HSE06+D3 gives CO2-I a cell volume per atom of 15.3 Å³ per atom. In the lab, it shows a volume of 14.82 Å³/atom (150 K, diffraction).